Simulation summary

With PBE, we obtain for beta-lutetium pyrosilicate a theoretical band gap of 4.85 eV. In the lab, it shows an optical gap of 7.15 eV (10 K, exciton peak in synchrotron VUV luminescence excitation).